InGaS2Se [Cmc2_1], 2D slab, number of layers: 2 by HSEsol -> calculated smallest direct gap 2.709 eV
KCu2NbSe4 [Pm], Sb atom occupying a Se lattice site (next to 1 Cu and 1 Nb), site fraction 1/16 by HSE06 -> calculated widest gap near the Fermi level 0.986 eV, calculated gap between filled and empty levels 0.986 eV, net spin moment of the cell 1 μB, largest spin moment on one atom 0.286 μB
Ti3Sn [Pm-3m], As atom occupying a Ti lattice site, site fraction 1/24 by r2SCAN -> substitution energy -0.74 eV
ordered Ba0.5Sr0.5, (10-10)-oriented slab, about 11 Å thick, with calcium in place of the outermost barium by HSEsol -> density of states within about 0.2 eV of the Fermi level 1.037 states/eV per atom
Heusler FeCo2Ge, Ga atom occupying a Fe lattice site, site fraction 1/8 by PBEsol -> density of states within about 0.4 eV of the Fermi level 1.044 states/eV per atom, spin polarisation near the Fermi level -64.07 %, net spin moment of the cell 40.12 μB, largest spin moment on one atom 2.844 μB
CoTeS, Se atom occupying a S lattice site in a sheet, site fraction 1/12 by r2SCAN+SOC (remark: doubtful: it includes the strain energy of another functional's geometry) -> substitution energy 0.07 eV
(010)-oriented Ga2BP3 surface [Cm], 5.4 Å thick by HISS -> electron affinity 5.82 eV
Fe2CoNi [Cm] by optPBE-vdW -> density of states within about 0.4 eV of the Fermi level 1.257 states/eV per atom, spin polarisation near the Fermi level -45.67 %, largest spin moment on one atom 2.474 μB
barium indate [C2/m] by r2SCAN -> volume 17.2 Å³ per atom [experiment: Ba2In2O5 (Ima2): volume = 16.97 Å³/atom (diffraction)]
Ba5NbN4F2 [Amm2], P substituting for N (4-fold site), 1 in 16 by HISS (remark: doubtful: the average over energy may be far from the value at the Fermi level itself, and can even change the other way) -> density of states within about 0.4 eV of the Fermi level 0.136 states/eV per atom
Bi2Sb2S3Te3 [P2/m], sheet, 3 layers by r2SCAN+D4 -> electron affinity 4.85 eV
BaPdZnSb2 [Cmme], Bi atom occupying a Sb lattice site (4-fold site), site fraction 1/12 by BEEF-vdW (remark: doubtful: it includes the strain energy of another functional's geometry) -> substitution energy 0.34 eV